ilmenite-type MnNiO3 in R-3, -0.8% biaxial strain in the (0001) plane / PET-OMat-S (machine-learned potential) / volume: 9.8 Å³/atom
CsCl-type TiZn / BLYP / volume: 16.2 Å³/atom
orthorhombic CoFePt2Ni4 in No. 47 / PET-OMat-S (machine-learned potential) / volume: 12.3 Å³/atom
NaLaTi2O6 in I-42m / MACE-MPA-0 (machine-learned potential) / volume: 11.8 Å³/atom
rhombohedral NaGaSSe in No. 160 / r²SCAN+D3(BJ) / volume: 19.7 Å³/atom
tetragonal Sr2HfRuO6 in No. 87, under uniaxial strain of +1.2% in the [110] direction / PBE / volume: 13.2 Å³/atom
TiTa2NbO8 in Cmm2 / PET-OMat-S (machine-learned potential) / volume: 11.8 Å³/atom
TiAlN2 in P4/mmm / PET-OMat-S (machine-learned potential) / volume: 9.2 Å³/atom
tetragonal TaTiN in No. 129 / r2SCAN / volume: 12.6 Å³/atom
trigonal Ni2In3 in No. 164, at 8 GPa / PET-OMAD-S (machine-learned potential) / volume: 16.3 Å³/atom [experimental value: Ni2In3 (P-3m1) at ambient pressure: volume = 17.65 Å³/atom (diffraction)]
trigonal CaAgFeF6 in No. 163 / PBE+U / volume: 14.9 Å³/atom
trigonal PbMgS2 in No. 156 / PBEsol+U / volume: 27.7 Å³/atom